DFT results

compound  space group  system  measured  theory  remark  result
SnSe doped to 10^17 cm⁻³ with potassium and grown at 700 °C with the anion chemical potential a fraction 1 of the way from the anion-poor to the anion-rich limit  -  -  -  VASP (PBEsol with hybrid band edges)  -  log₁₀ of the free-hole density n_h in cm⁻³ 19.75; log10 of the compensating charge density in cm⁻³ 15.94
cation-initiated InP-on-Ga₃InAs₄ heterostructure containing Si–Si atom pairs, with the substrate under +0.25% strain  -  -  -  PBEsol  -  magnitude of the barrier-layer strain ε_b 1.65 %
AgCuZnCl₄  Pc, no. 7  -  -  PBEsol  -  formation enthalpy -0.75 eV/atom
Tb₂Ni₂B₂C₂H  Pm, no. 6  no spin  -  r2SCAN  -  D_calc 8.14 g cm⁻³; DOS(E_F) 0.265 per eV per atom
Y₃CuAg₂In₃  P6̄2m, no. 189  -  -  PBEsol  -  volume 21.6 A^3/atom
CsSiHSe  P2₁/m, no. 11  -  -  r2SCAN+rVV10  -  volume 27.2 A^3/atom
RhTeCl  C2/m, no. 12  -  -  r2SCAN+rVV10  -  net magnetic moment μ 0.00 μB per atom
ThW2O8  I4/m  -  -  r2SCAN  -  electron density-of-states effective mass 1.85 m0; smallest principal value of the conduction-band effective mass tensor 1.23 m0; maximum directional electron effective mass 1.99 m0; splitting between the lowest and next conduction bands at the conduction band minimum 0.04 eV; valence-band DOS effective mass 8.61 m0; m_h* along the lightest direction 4.82 m0
MoS2, doped with 10^17 cm⁻³ P, grown at 700 °C with anion share 0  -  -  -  VASP (PBEsol with hybrid band edges)  an upper limit  log10 of the compensating charge density in cm⁻³ 12
Ti₅AlGe₂  Cmcm, no. 63  Heᵢ center  -  r2SCAN  -  binding energy of an extra helium atom to the host lattice -2.10 eV; ΔV on adding one He atom 5.0 Å³; change in total magnetic moment of the cell on adding one He atom 0.00 μB
yttrium trichloride (YCl₃)  Cmcm, no. 63  -  -  HSE06  -  theoretical minimum direct energy gap 4.98 eV
1T-Sc2CCl2  P-3m1  -  -  r2SCAN+rVV10  -  net magnetic moment μ 0.00 μB per atom
Ba₂CuNiN₂  P2₁/m, no. 11  -  -  r2SCAN  -  formation enthalpy -0.53 eV/atom
Zn3S2Cl2  Pmmm  -  -  HSE06  -  theoretical VBM–CBM gap 4.08 eV
TlHgAsS₃  Cmce, no. 64  -  volume = 25.02 Å³/atom (diffraction)  r2SCAN+rVV10  -  volume 25.1 A^3/atom
Er₂ScNi₂  C2/m, no. 12  no spin  -  r2SCAN  -  volume 20.4 A^3/atom